Calculated properties

According to r2SCAN+D4, PH5Cl4 [Cc] has a crystal density of 1.74 g/cm³ and an energy above the convex hull of competing phases of 6 meV per atom. According to r2SCAN+rVV10, Ir2MnSe4 [Fd-3m] has a crystal density of 8.62 g/cm³, an energy above the convex hull of competing phases of 43 meV per atom and a cohesive energy per atom of 4.70 eV per atom. At the HSE06 level, LaScN2 [P4/nmm] shows a magnetization M of 0.00 μB/atom. At the r2SCANh level, CuLu3SiS7 [R3] shows a magnetization M of 0.00 μB/atom. According to PBE, MgZrB2O6 [R-3] has a crystal density of 3.80 g/cm³ and a cohesive energy per atom of 6.68 eV per atom. At the r2SCAN level, HfNi3Be2 [Imma] shows a volume per atom of 11.2 Å³ per atom. According to r2SCAN, CuTi3P2 [P-4m2] has a magnetization M of 0.00 μB/atom. According to HSE06, beta-ZrNCl has a volume per atom of 19.0 Å³ per atom. When ZrNCl (R-3m) is measured, the volume is 17.29 Å³/atom (diffraction). According to r2SCAN, NbLi2KO4 [Ama2] has a formation energy of -2.54 eV per atom. At the r2SCAN+rVV10 level, Fr2CuVS4 [Fddd] shows a magnetization M of 0.00 μB/atom. According to HSE06, Tm2Sr3O6 [R-3c] has a volume per atom of 15.5 Å³ per atom. According to r2SCAN+rVV10, Re2Ba3O7 [I4/mmm] has a formation energy of -2.49 eV per atom.